First-principles data

a Pourbaix diagram (r2SCAN, with tabulated energies of ions and oxides) predicts that Li15Cu8Si8 (F-43m, No. 216) (pH: 7) has a ΔG_pbx (pH 7, 0 V) of 2.23 eV atom⁻¹, a mole fraction of constituent elements other than O and H leached or evolved as gas at 0 V, pH 7 of 74 % and a V(O-containing solid products)/V(parent) at pH 7, E = 0 V of 0.0.